Computed values

In experiments on Co3Si (P63/mmc), a = 4.98, c = 4.07 Å (powder). At the r²SCAN level, Co3Si (P63/mmc) shows an a of 4.892 Å, a c-axis length of 3.909 Å, a ρ<sub>calc</sub> of 8.399 g/cc, a mean nearest-neighbour distance of 2.411 Å, a shortest Si–X distance (X in the first shell) of 2.412 Å and a longest Si bond length in the first coordination shell of 2.446 Å.

At the HSE level, LiNaPb<sub>2</sub>Cl<sub>6</sub> (R3) (ordered R3 structure with 100% unlike-atom pairs) shows a V/N of 27.3 A^3/atom.